First-principles data

NiPTe in P3m1, No. 156 by BEEF-vdW => V/N 19.4 A^3/atom
TiPtGe in P-62m by PBEsol => V/N 15.4 A^3/atom
HfGe₂ (hafnium digermanide) in Cmcm, No. 63, -1.5% equibiaxial strain in (001) by r²SCAN+D3(BJ)-ATM => V/N 17.2 A^3/atom; vs experiment: unstrained HfGe2 (Cmcm): volume 18.03 Å³/atom (diffraction)
wurtzite BAs in P63mc by r2SCAN => V/N 13.7 A^3/atom; vs experiment: BAs (F-43m): volume 13.63 Å³/atom (diffraction)
copper zirconium nitride (CuZr₃N) in Pmmm, No. 47 by r2SCAN => V/N 17.2 A^3/atom
wurtzite silicon carbide, -1.5% equibiaxial strain in (112̄0) by PET-OMAD-S (machine-learned potential) => V/N 10.1 A^3/atom; vs experiment: unstrained SiC (P63mc): volume 10.34 Å³/atom (diffraction)
cesium thallium copper chloride (CsTlCu₂Cl₄) in I222, No. 23 by HSEsol+SOC => V/N 29.8 A^3/atom
cobalt aluminum silicide (CoAlSi) in P2₁/m, No. 11, P = 9 GPa by MACE-MPA-0 (machine-learned potential) => V/N 13.0 A^3/atom
indium gallium antimonide (InGa₂Sb₃) in I4̄m2, No. 119, P = 1 GPa by PBEsol => V/N 29.9 A^3/atom
Al2PAs in P-4m2, -2.4% uniaxial strain along [001] by GFN1-xTB (tight binding) => V/N 21.3 A^3/atom
β-vanadium(V) oxide in P2₁/m, No. 11, uniaxial strain ∥ [100]: +1.2% by rVV10 => V/N 11.7 A^3/atom; vs experiment: unstrained V2O5 (Pmmn): volume 12.80 Å³/atom (292 K, diffraction)
Cd₂BeZnS₃Se in Pm, No. 6 by mBEEF => V/N 21.9 A^3/atom
Ag-La-Zn-In compound AgLaZnIn₂ in I4̄m2, No. 119 by OFR2 => V/N 23.3 A^3/atom
Rb₂MgI₃Cl in Immm, No. 71 by LDA => V/N 35.5 A^3/atom
Cs₂SnCl₂I₂ in I4/mmm, No. 139 by LDA => V/N 38.6 A^3/atom
Sr₂Cu₂SiGe in P6̄m2, No. 187 by SevenNet-0 (machine-learned potential) => V/N 23.3 A^3/atom